First-principles data

Calculations on IrGe (P4/nmm, #129) with BLYP yield a volume of 16.7 A^3/atom. In experiments on IrGe (Pnma), the volume is 15.37 Å³/atom (diffraction).
Calculations on NaCl-type MgSe (uniaxially strained by -3% along [111]) with PET-OMat-S (machine-learned potential) yield a volume of 20.5 A^3/atom.
With PET-MAD-S 1.6 (machine-learned potential), we obtain for ordered Sn0.375Ge0.625 (P-4m2, #115) (biaxially strained by +0.75% in the (110) plane) a volume of 27.7 A^3/atom.
Calculations on L11 PdAg (R-3m) with SevenNet-l3i5 (machine-learned potential) yield a volume of 16.6 A^3/atom.
With HSE06 hybrid DFT, we obtain for AlZn3 (R-3m, #166) (remark: doubtful: it relaxed to a cell whose proportions differ from the given one's by over 8%) a volume of 15.7 A^3/atom.
Calculations on Ga2AlNAs2 (Cm, #8) with r2SCAN meta-GGA yield a volume of 18.9 A^3/atom.
Calculations on CuCl3 (C2/m, #12) with r2SCAN+D4 yield a volume of 21.9 A^3/atom.
Calculations on SrMg4Sc (F-43m, #216) with r2SCAN+D3(BJ) yield a volume of 26.3 A^3/atom.
With PET-OMat-S (machine-learned potential), we obtain for BaHfIrAl (F-43m) a volume of 21.0 A^3/atom.
Calculations on ZnCu2SnTe3Se (Cm, #8) with HSE06 hybrid DFT yield a volume of 27.5 A^3/atom.
Calculations on Mo2Cu (I4/mmm) with DFT (PBEsol) yield a volume of 14.3 A^3/atom.
Calculations on TiNi2 (Cmcm, #63) (uniaxially strained by +2% along [010]) with r2SCAN meta-GGA yield a volume of 12.2 A^3/atom.
With HSE06 hybrid DFT, we obtain for Al3As2Sb (I-4m2, #119) (at p = 6 GPa) a volume of 23.1 A^3/atom.
Calculations on ZrMoN (P4/nmm, #129) (uniaxially strained by -0.5% along [110]) with PET-OMat-S (machine-learned potential) yield a volume of 13.5 A^3/atom.
Calculations on Cd2Mg2S3Se (Pmm2) with r2SCAN meta-GGA yield a volume of 24.8 A^3/atom.
Calculations on ordered W0.4Mo0.6 (R-3m, #166) with PET-OMat-S (machine-learned potential) yield a volume of 15.9 A^3/atom.
With PET-OMat-S+D3(BJ) (machine-learned potential), we obtain for BaSe3 (Cmcm, #63) a volume of 33.0 A^3/atom. When BaSe3 (P-421m) is measured, the volume is 28.15 Å³/atom (diffraction).
With r2SCAN meta-GGA, we obtain for La2Rh3Ge (R-3m) a volume of 19.0 A^3/atom.
Calculations on Hf2SnS4Se2 (Cm) with r2SCAN+D3(BJ) yield a volume of 23.9 A^3/atom.
Calculations on Sc2FeCuCo4C2 (I4/mmm, #139) (at p = 2 GPa) with AM05 yield a volume of 10.8 A^3/atom.
Calculations on Ti2V3C4 (C2/m) (at 12 GPa) with r2SCAN+D3(BJ) yield a volume of 9.7 A^3/atom.
With PET-OMat-S (machine-learned potential), we obtain for Ti2Rh3Au (P2/m, #10) a volume of 15.1 A^3/atom.
With GAM, we obtain for TiRh2Ni (P4/mmm, #123) a volume of 13.6 A^3/atom.
With rVV10, we obtain for Sc2HfS4 (Cmmm) a volume of 20.0 A^3/atom.